Simulation summary

## sodium copper oxide NaCuO2 in Cmcm, orthorhombic
r²SCAN results
volume per atom: 12.8 Å3/atom
lab value: NaCuO2 (C2/m): volume 11.45 Å³/atom (diffraction)

## dysprosium lanthanum nickel carbide DyLaNi2C4 in Amm2, orthorhombic, (001)-plane biaxial strain: +2.4%
PBEsol results
volume per atom: 13.0 Å3/atom

## wurtzite ZnTe in P63mc, hexagonal
PBE+D3(BJ) results
volume per atom: 28.2 Å3/atom
lab value: volume 27.59 Å³/atom (diffraction)

## Sn3Si3C4Ge2 in Cm, monoclinic, (001)-plane biaxial strain: +1%
PBEsol results
volume per atom: 16.3 Å3/atom